1. MoFeGaC in P-3m1: r2SCAN meta-GGA average volume per atom 12 Å^3/atom
2. Co$_4$P$_4$Se$_3$S in R3, ε$_{biax}$ = +1% in the (11-20) plane: SCAN0 computed E$_g$ (direct) 3.153 eV
3. Hf$_2$Pd$_3$Au$_4$ in C2/m, +1.6% [010] uniaxial strain: GAM electronic DOS in a window of about ±0.2 eV centered on the Fermi energy 0.373 states/eV per atom
4. CuZnO$_2$ in Pmmn: GGA-PBEsol formation enthalpy -0.9 eV/atom
5. C$_3$H$_7$PO$_2$ in P-1: AK13 (remark: doubtful) average electron effective mass 4.53 m_e
6. Li$_6$PO$_5$I in F-43m: rSCAN median optical transition energy E$_{med}$ 9.761 eV
7. Rb$_2$LiAsF$_6$ in Fm-3m, -2.4% [001] uniaxial strain: HSE06 hybrid DFT computed energy band gap 6.0 eV
8. AgCa$_2$GaS$_4$ in Pmn2$_1$: r2SCAN meta-GGA average electron effective mass 0.29 m_e
9. Al$_4$B$_2$N$_4$AsP in Cm: GGA-PBEsol computed energy band gap 0.3 eV
10. Ca$_3$MgMo$_4$O$_{16}$ in C2, +3% [001]/[010] shear strain: HSE06 hybrid DFT computed energy band gap 4.2 eV
11. C$_4$HN$_5$ in P2$_1$/c, (010) in-plane biaxial strain of +2.4%, no out-of-plane cell relaxation: DD-r2SCANH computed E$_g$ (direct) 7.162 eV
12. CoPt$_3$Ni$_3$ in Imm2: EAM (force field) lowest Γ-point phonon frequency excluding acoustic modes (imaginary reported as negative) 45.46 1/cm
13. PbMgS$_2$ in Pmmn: MACE-MPA-0 (machine-learned potential) (remark: without LO-TO splitting) highest optical phonon frequency at Γ 372 1/cm
14. MnS in Fm-3m: HSE06 hybrid DFT (remark: not the ground state) Voigt–Reuss–Hill shear modulus 46.11 GPa, E$_{Hill}$ 117.4 GPa, elastic tensor component C$_{11}$ 147.6 GPa, elastic tensor component C$_{12}$ 55.60 GPa, elastic tensor component C$_{44}$ 46.16 GPa, largest local magnetic moment (spin contribution) 4.529 μB; vs observed: C11 143 GPa (NaCl structure), C12 74 GPa (NaCl structure), C44 52 GPa (NaCl structure), ordered moment 5 μB (α, for Mn, low temperature, neutron diffraction)
15. Ag in Im-3m, +3.6% uniaxial strain along [001], other dimensions held: EAM (force field) energy difference ΔE with respect to the unstrained lattice 6.088 meV/atom, σ (uniaxial, tension positive) 2.887 GPa
16. La$_2$Ti$_2$SiO$_9$ in C2/m: SevenNet-l3i5+D3(BJ) (machine-learned potential) average volume per atom 12 Å^3/atom; vs observed: volume 12.42 Å³/atom (diffraction)
17. Mo$_2$Ir$_3$Ni$_3$ in P-6m2: DFT-LDA electronic DOS in a window of about ±0.2 eV centered on the Fermi energy 0.859 states/eV per atom
18. TaCo$_4$Cu in F-43m: BEEF-vdW electronic DOS in a window of about ±0.2 eV centered on the Fermi energy 1.279 states/eV per atom, spin polarization near E$_F$ -53.71 %, largest local magnetic moment (spin contribution) 0.798 μB
19. Nb$_5$Se$_4$ in I4/m, +2.25% [001]/[100] shear strain: rev-vdW-DF2 electronic DOS in a window of about ±0.2 eV centered on the Fermi energy 0.571 states/eV per atom
20. YOF in P4/nmm: GGA-PBEsol average volume per atom 11 Å^3/atom; vs observed: YOF (R-3m): volume 13.10 Å³/atom (diffraction)
21. Mo$_3$AsP$_2$ in R32, R32 atomic arrangement with 42% mixed pairs: PET-MAD-S 1.6 (machine-learned potential) energy relative to the R32 ordering with 67% unlike pairs -11.60 meV/atom
22. V$_2$Ir$_3$Zn in P4/mmm, cell parameters taken from V$_2$Au$_3$Zn: GGA-PBEsol electronic DOS in a window of about ±0.4 eV centered on the Fermi energy 0.991 states/eV per atom
23. USb in Pm-3m: GGA-PBEsol bulk modulus B 94 GPa; vs observed: bulk modulus 84 GPa (8-coordinate, high-pressure phase)
24. Pb$_4$MgSe$_4$Te in R3m: PET-OMAD-S (machine-learned potential) bulk modulus B 47 GPa